First-principles data

compound	symmetry	theory	result	measured
YFe3	R-3m	PBEsol	local spin moment on Y 0.23 Bohr magnetons; local spin moment on Fe 1.96 Bohr magnetons	ordered moment = 1.77 μB (polycrystal, for Fe, 2 K, mean over Fe sites)
inverse Heusler Fe2CoSi	F-43m	LAK	volume 11.5 Å^3/atom	-
Ba2YGaTe5	Cmc21	HSEsol	E_f -1.52 eV/atom	-
alpha-nickel(II) sulfide	-	LDA	calculated Eg 0.00 eV	band gap = 0.15 eV (hexagonal NiAs-type, low-temperature phase, single crystal, optical reflectivity)